## L12 TiPt₃
vdW-DF2 results
volume: 17 A^3/atom
measured: volume 14.80 Å³/atom (diffraction)

## OsPdAs (F-43m)
SOGGA results
ΔEf: 0.1 eV per atom